When a sheet of Si2GeP3 is calculated with PBEsol+D3 (remark: doubtful: the result may have an error that comes from the set-up or the analysis), the ionization energy is 5.66 eV.

We ran r2SCAN+rVV10 on MgCd$_{2}$ZnS$_{2}$O$_{2}$ (Amm2) and found that its cell volume per atom is 18.7 Å^3/atom.

We ran r2SCAN+SOC on TiTaN$_{2}$(10$\bar{1}$0) (P$\bar{3}$m1) (t$_{film}$ = 5.1 Å) and found that its E$_{vac}$ − E$_{F}$ is 4.15 eV.

When an atomically thin sheet of zinc tungstate (ZnWO$_{4}$) (C2/c) (thickness of 2 layers) is calculated with HSE06@PBE, the electron affinity (EA) is 3.67 eV.

We ran PBE on Sn$_{2}$SiGe$_{3}$(11$\bar{2}$0) (P3m1) (H-passivated thin film, t = 4.2 Å) and found that its calculated E$_{g}$ (direct) is 1.927 eV.

When rutile-type cobalt(II) fluoride ((001) biaxial strain, ε$_{∥}$ = -1.6%) is calculated with r2SCAN, the largest atomic spin magnetic moment is 2.590 μ_B. In the lab, unstrained CoF2 (rutile, P42/mnm) shows an ordered moment of 2.57 μB (powder, for Co, neutron diffraction).

When LaAg$_{2}$(110) (Imma) (t$_{film}$ = 8.0 Å) is calculated with PBEsol, the near-Fermi-level density of states (DOS, window half-width ≈ 0.2 eV) is 0.895 states/eV per atom.

We ran SevenNet-l3i5+D3(BJ) (machine-learned potential) on 2H-copper scandium oxide(11$\bar{2}$0) (P6$_{3}$/mmc) (t$_{film}$ = 4.8 Å) and found that its surface energy γ is 1.41 J/m^2.

We ran LDA on alpha-tin monoxide (P4/nmm) ((001) biaxial strain, ε$_{∥}$ = -0.75%) and found that its near-Fermi-level density of states (DOS, window half-width ≈ 0.4 eV) is 0.046 states/eV per atom.

When a (100)-cut slab of TiIrO$_{4}$ (approximately 10 Å in thickness, {110}-oriented in the parent tetragonal frame, sulfur in place of the outermost oxygen) is calculated with r2SCAN, the E$_{vac}$ − E$_{F}$ is 6.43 eV.

We ran revPBE on an atomically thin sheet of platinum disulfide (PtS$_{2}$) and found that its electron affinity (EA) is 4.29 eV.

When antimony replacing tellurium (site 3 of 3) in Mo$_{4}$S$_{4}$SeTe$_{3}$ (P3m1) (1 out of 9) is calculated with rev-vdW-DF2, the substitutional energy is 0.68 eV.

When zirconium disulfide (ZrS$_{2}$) (Pca2$_{1}$) is calculated with r2SCAN, the reciprocal of the direction-averaged inverse hole effective mass is 0.438 mₑ.

When an atomically thin sheet of HfZrSn$_{2}$N$_{4}$Cl$_{4}$ is calculated with HSE06, the electron affinity (EA) is 5.23 eV.

We ran PBE+D3 on an atomically thin sheet of antimony selenide (Sb$_{2}$Se$_{3}$) (Pnma) (1L) and found that its electron affinity (EA) is 4.37 eV. In the lab, Sb2Se3 (Pnma) shows an electron affinity of 4.15 eV.

We ran PBE on Li$_{2}$GaPTe (P4/mmm) and found that its E$_{f}$ is -0.48 eV atom⁻¹.